Computed values

formula; symmetry; system; experimental value; method; remark; result
FeMoSe4Cl; P4/nmm; -; -; r2SCAN+rVV10; doubtful; energy of formation -0.20 eV per atom
Hf3Co2Ru2Si5; Pmm2; -; -; MACE-MPA-0 (machine-learned potential); -; volume 16.2 Å³ per atom
Hg2Tl4SeO; P2/m; -; -; PBEsol; -; volume 27.2 Å³ per atom
cinnabar-type HgSe; -; at a pressure of 2 GPa; HgSe (F-43m) at ambient pressure: volume 27.98 Å³/atom (diffraction); LDA; -; volume 23.2 Å³ per atom
CuCdHgGaSe4; I-4; -; -; GW (G₀W₀@HSE06); -; calculated smallest direct gap 0.891 eV
Ca2Pt2Zn; Immm; -; -; vdW-DF3-opt2; doubtful: it includes the strain energy of another functional's geometry; energy of formation -0.90 eV per atom
CdMnS2; Cm; +1% biaxial strain in the (100) plane; -; SCAN; -; largest spin moment on one atom 4.305 μB
Na2Al2As3; P21/c; +2.4% (010) biaxial strain, out-of-plane dimension fixed; -; PBEsol; -; "energy relative to the unstrained cell 6.380 meV/atom; mean in-plane stress, positive in tension 1.772 GPa"
K2HgSnSe4; I-42m; -; -; LDA; -; "elastic constant C13 14.15 GPa; elastic constant C33 70.00 GPa; elastic constant C44 12.84 GPa; Poisson's ratio (Hill average) 0.263; longitudinal speed of sound in a polycrystal 2.981 km/s; transverse speed of sound in a polycrystal 1.690 km/s"
Cr2TiW2N5; P3m1; +1% biaxial strain in the (0001) plane; -; PBEsol; -; "lattice constant a 2.825 Å; lattice constant c 13.45 Å; density 10.53 g/cm³; mean distance to the nearest neighbour 2.097 Å; shortest distance from Ti to its first shell of neighbours 2.130 Å; longest distance from Ti to its first shell of neighbours 2.177 Å"
C13H12N2O2; P-1; biaxially strained by +1.6% in the (001) plane; -; LDA; -; calculated smallest direct gap 2.229 eV
CuPS3; C2/m; C2/m atomic arrangement with 43% mixed pairs; -; BEEF-vdW; doubtful: it includes the strain energy of another functional's geometry; energy relative to the C2/m order with 57% unlike pairs 200 meV/atom
AuCuS; Cmcm; -; -; r²SCAN; -; volume 18.5 Å³ per atom
C2F6Hg2O6S2; P-1; at a pressure of 1.5 GPa; C2F6Hg2O6S2 (P-1) at ambient pressure: volume 15.53 Å³/atom (diffraction); LDA; -; volume 12.6 Å³ per atom
Ca2ZnSeO6; R3; on the lattice of Ca2ZnWO6; -; PBEsol; -; "shear modulus (Hill average) 27.72 GPa; Young's modulus (Hill average) 70.88 GPa; elastic constant C11 170.2 GPa; elastic constant C12 77.34 GPa; elastic constant C13 12.46 GPa"
CaYAg2Sn2; P-3m1; -; -; HSE06; -; calculated band gap 0.00 eV